When LiBr (NaCl type, Fm-3m) is measured, the formation enthalpy is -83.9 kcal/mol, or -1.82 eV/atom (298 K). At the r2SCANh level, LiBr in F-43m shows a formation energy of -1.77 eV per atom.

At the r2SCAN+U+rVV10 fit to orders, Monte Carlo level, VTcCl6 in P-1 (transition: Néel) shows a Néel temperature by the fit to orders of 97 K.

According to r2SCAN, orthorhombic In<sub>2</sub>AuBa in Cmcm has a volume of 28.7 Å³ per atom.

According to r2SCAN, LaNiO2 in P4/mmm has a formation energy of -2.45 eV per atom.

At the r2SCAN+rVV10 level, monoclinic PtRaI<sub>6</sub> in C2/c (gap: HSE06, wavelength: 589, thickness: 500) shows a calculated Kane energy of the transition across the least direct gap of 0.00 eV.

According to r2SCAN, YFe4Ge2 in P42/mnm has a density of 7.14 g/cm³, a cohesive energy of 4.64 eV/atom and a states at Fermi level of 0.505 per eV per atom.

At the HSE06 level, CuGaI4 in I-4 shows a calculated band gap of 2.85 eV.

At the r2SCAN level, monoclinic Pt<sub>3</sub>La<sub>4</sub>Ge<sub>4</sub> in Cm shows a net magnetic moment of 0.00 μB per atom.

At the r2SCAN level, hexagonal Sn<sub>6</sub>SiO<sub>8</sub> in P6<sub>3</sub>mc shows a calculated band gap of 2.09 eV.

According to PBE, rhombohedral Ga<sub>2</sub>SrAs<sub>2</sub> in R-3m has a formation energy of -0.65 eV per atom.

At the r2SCAN level, tetragonal ZnSc<sub>2</sub>CaN in P4/mmm shows a largest atomic moment of 0.06 μB, a magnetisation of 0.05 T, a size of the spin polarisation at Fermi level of 16 % and a lead of parallel spins over the best other order of 1 meV per magnetic atom.

According to r2SCAN, LiRhSiO4 in Pnma, no. 62 has a volume of 9.8 Å³ per atom.

At the PBE level, hexagonal Rh<sub>12</sub>As<sub>7</sub> in P-6 shows a net magnetic moment of 0.00 μB per atom.

According to r2SCAN, tetragonal CuLiRb<sub>2</sub>O<sub>2</sub> in I4/mmm has a shear modulus of 18 GPa and a Young's modulus of 47 GPa.

According to PBEsol, cubic SnLiS<sub>2</sub> in Fd-3m has a net magnetic moment of 0.00 μB per atom.

According to r2SCAN, orthorhombic Ni<sub>4</sub>Np<sub>3</sub>Ge<sub>4</sub> in Immm (remark: the magnetic order is undecided) has a net magnetic moment of 1.06 μB per atom.

In experiments on AlRhU (P-62m), the volume is 18.79 Å³/atom (diffraction). At the r2SCAN level, hexagonal AlRhU in P-62m shows a volume of 18.9 Å³ per atom.

At the HSE06 level, rhombohedral Bi<sub>2</sub>SeS<sub>2</sub> in R3m shows a calculated least direct gap of 1.13 eV.

According to HSEsol, tetragonal Mg<sub>5</sub>BaSb<sub>4</sub> in I-4m2 has a formation energy of -0.67 eV per atom.

According to r2SCAN+rVV10, tetragonal ThPt<sub>2</sub>Se<sub>4</sub> in I4<sub>1</sub>/a has a density of 9.73 g/cm³, an energy above competing phases of 70 meV/atom and a cohesive energy of 5.22 eV/atom.

In the lab, Ag2CO3 (P21/m) shows a density of 6.08 g/cm³ (298 K). At the r2SCAN level, monoclinic silver(I) carbonate shows a density of 6.10 g/cm³, an energy above competing phases of -84 meV/atom and a cohesive energy of 4.50 eV/atom.

According to r2SCAN+rVV10, Na2BaSb2 in I4/mmm has a net magnetic moment of 0.00 μB per atom.

At the r2SCAN level, Li2BaZn2O4 in C2/m shows a formation energy of -2.03 eV per atom.

At the r2SCAN level, Rb3ZrF7 in P4/mbm shows a volume of 18.9 Å³ per atom.

At the HSE06 level, orthorhombic Bi<sub>2</sub>SrBaCs<sub>2</sub> in Pmn2<sub>1</sub> shows a calculated band gap of 1.39 eV.

At the r2SCAN level, tetragonal MoTaSr<sub>2</sub>O<sub>6</sub> in I4/m shows a calculated least direct gap of 1.12 eV.

At the r2SCAN+rVV10 level, KAlTe2 in I-42d shows a volume of 35.2 Å³ per atom.

According to PBE, cubic Ni<sub>4</sub>NbSb in F-43m has a volume of 13.4 Å³ per atom.

According to PBE, orthorhombic Zn<sub>2</sub>NiLa in Cmcm has a shear modulus of 27.4 GPa and a Young's modulus of 73 GPa.

At the r2SCAN level, monoclinic MnCoSi<sub>2</sub>N<sub>4</sub> in P2<sub>1</sub> shows a largest atomic moment of 3.81 μB, a magnetisation of 0.00 T and a lead of parallel spins over the best other order of -207 meV per magnetic atom.

According to r2SCAN, NaLaBe4N4 in I422, no. 97 has a bulk modulus of 121 GPa.

According to r2SCAN+rVV10, tetragonal MgCs<sub>2</sub>Br<sub>4</sub> in I4/mmm has a net magnetic moment of 0.00 μB per atom.